Crystal  Symmetry  System  measured  Theory  Remark  Result
AsTeI  R3m  -  -  HSE06+D3  -  calculated least direct gap 1.49 eV; calculated band gap with spin-orbit coupling 0.98 eV; density 6.10 g/cm³; energy above competing phases 13 meV/atom
Al₂V₂S₅  R3m  -  -  r²SCAN+rVV10  -  volume 18.9 Å³/atom
CuGeAsTe  R3m  -  -  r²SCAN+rVV10  -  calculated band gap 0.00 eV
NiO₂  C2/m  -  -  r2SCAN  -  shear modulus 109 GPa; Young's modulus 277 GPa
Bi₄O₄SeCl₂  I4/mmm  -  -  HSE06  -  formation energy -1.08 eV/atom
P₂O₅  Fdd2  temperature: 300, grain: 20  -  Boltzmann equation in PET-MAD, on a structure that the potential relaxed and DFT didn't  -  share of the lattice thermal conductivity that is tunnelling between modes at 300 K by the Boltzmann equation in a learned potential 19.89 %; share of the heat-carrying phonons' scattering that is by four-phonon collisions at 300 K by the Boltzmann equation in a learned potential 24.6 %; free path beyond which half of the heat is carried at 300 K by the Boltzmann equation in a learned potential 3.2 nm; lattice thermal conductivity along a at 300 K by the Boltzmann equation in a learned potential 2.95 W/(m K); lattice thermal conductivity along b at 300 K by the Boltzmann equation in a learned potential 3.33 W/(m K); lattice thermal conductivity along c at 300 K by the Boltzmann equation in a learned potential 1.75 W/(m K)
linzhiite (FeSi₂)  -  -  -  r2SCAN  the magnetic order is undecided  largest atomic moment 0.17 μB; size of the spin polarisation at Fermi level 74 %
WNiB₂(111) surface  Pmma  spin-unpolarized  -  r2SCAN  -  surface energy 2.36 J/m2
PtTiO₄  P2₁/m  -  -  HSE06  -  calculated band gap 2.55 eV
Zn₃GeP₂Se₂  I4̄2d  -  -  r²SCAN+rVV10  -  calculated band gap 1.03 eV
Ca₃WO₆  Pc  -  -  r²SCAN+U  -  magnetic moment 0.00 μB/atom
Rb₈In₂₇Sb₁₉  R3m  -  -  r²SCAN+rVV10  -  lattice thermal conductivity in its best direction at 300 K by the Boltzmann equation in r2SCAN 0.68 W/(m K)
KNaTaWO6  R3m  -  -  phonons alone in r²SCAN, at 300 K  -  mean free path of electrons at 300 K in r2SCAN 12.2 nm
LaY₂Pt₃Sb₃  P3m1  -  -  r2SCAN  -  shear modulus 45 GPa; Young's modulus 117 GPa
CaDy2Ta2WN6  Cmcm  -  -  r2SCAN  4f levels left out  calculated band gap 0.30 eV
GaCr(BO3)2  R-3  temperature: 300  -  HSE06  -  share of the heat-carrying phonons' scattering that is by four-phonon collisions at 300 K by the Boltzmann equation in HSE06 2.7 %; free path beyond which half of the heat is carried at 300 K by the Boltzmann equation in HSE06 64.4 nm; rise in the lattice thermal conductivity in HSE06 at 300 K with one isotope of each element 2.0 %
wurtzite CdS  P63mc  (10-10) surface  -  r²SCAN+rVV10  -  surface energy 0.54 J/m2
NaLiCa4Sb2O2  Pmm2  (001) surface  -  r²SCAN+rVV10  -  surface energy 0.78 J/m2
Pt2TiO6  P-31m  -  -  r²SCAN+rVV10, quasi-harmonic to first order  -  thermal pressure coefficient at 300 K by r2SCAN 0.96 MPa/K; mean Grüneisen parameter at 300 K by r2SCAN 0.37
MgHfN₂  R3̄m  -  -  HSE06  -  calculated least direct gap 3.45 eV; calculated band gap with spin-orbit coupling 2.12 eV
Zn₂TiO₄  Imma  -  Zn2TiO4 (alloy, Fd-3m): formation enthalpy -2.446 eV/atom (298.15 K, critical compilation of thermochemical measurements)  r²SCANh  -  formation energy -2.38 eV/atom
Zr₅Al₃C  P6₃/mcm  -  -  r2SCAN  -  resistivity at 300 K of a square wire 8 nm wide in r2SCAN, with any correction for spin-orbit coupling 52.2 μΩ cm; Drude lifetime of the electrons at 300 K in r2SCAN, with any correction for spin-orbit coupling 3.9 fs; phonon-limited resistivity at 77 K by Ziman's formula in r2SCAN, with any correction for spin-orbit coupling 21.26 μΩ cm; plasma energy in r2SCAN, with any correction for spin-orbit coupling 3.49 eV; rise of the phonon-limited resistivity with temperature at 300 K 0.351 % per K; ratio of the highest to the lowest resistivity by direction in r2SCAN, with any correction for spin-orbit coupling 5.69
Pd5Zn5Sb  P3m1  -  -  r²SCAN+rVV10  -  bulk modulus 142 GPa
Bi₃Mg₂Ta₃O₁₄  P1  -  -  r2SCAN  -  magnetic moment 0.00 μB/atom
Sc3Ir  Cmcm  (010) surface  -  r²SCAN+rVV10  -  work function 3.48 eV
LuInS₂  R3̄m  -  -  HSE06  -  calculated band gap 1.25 eV
Zn₉Ga₄Te₁₁(110) surface  Pm  -  -  r2SCAN  -  surface energy 0.37 J/m2
NaAuAl₂Se₄  I4₁/acd  temperature: 300  -  Boltzmann equation in PET-MAD, on a structure that the potential relaxed and DFT didn't  -  mean lattice thermal conductivity at 300 K by the Boltzmann equation in a learned potential 0.52 W/(m K); lattice thermal conductivity in its best direction at 300 K by the Boltzmann equation in a learned potential 0.54 W/(m K); lattice thermal conductivity in its worst direction at 300 K by the Boltzmann equation in a learned potential 0.52 W/(m K); ratio of the best direction's lattice thermal conductivity to the worst's at 300 K by the Boltzmann equation in a learned potential 1.05; mean lattice thermal conductivity with one isotope of each element at 300 K by the Boltzmann equation in a learned potential 0.53 W/(m K); mean width of the phonons, as a share of their frequency, at 300 K by the Boltzmann equation in a learned potential 4.74 %
ErBO3  P-1  -  -  the Bethe-Salpeter equation (on r²SCAN's bands)  -  binding energy of the lowest singlet exciton by the Bethe-Salpeter equation 0.996 eV; height of the lowest singlet exciton above the lowest triplet 72.4 meV; best-polarised oscillator strength of the first bright exciton 0.5 per nm³; total oscillator strength of the first bright exciton 0.17 per nm³; separation of the lowest singlet from the first that isn't dark 185 meV; height of the first bright exciton above the lowest singlet 185 meV
V2Ir2Ge9  Imm2  -  -  r2SCAN  -  volume 20.0 Å³/atom
Cu₄AgSn  F4̄3m  -  -  r2SCAN  -  calculated band gap 0.00 eV
wurtzite GaSb  -  temperature: 300  GaSb (F-43m): thermal conductivity 40 W/(m K) (300 K)  Boltzmann equation in r²SCAN+rVV10  -  mean lattice thermal conductivity at 300 K by the Boltzmann equation in r2SCAN 29.34 W/(m K); lattice thermal conductivity in its worst direction at 300 K by the Boltzmann equation in r2SCAN 26.69 W/(m K); ratio of the best direction's lattice thermal conductivity to the worst's at 300 K by the Boltzmann equation in r2SCAN 1.15; mean width of the phonons, as a share of their frequency, in r2SCAN with dispersion forces at 300 K 0.5 %; share of the lattice thermal conductivity that is tunnelling between modes at 300 K by the Boltzmann equation in r2SCAN 0.10 %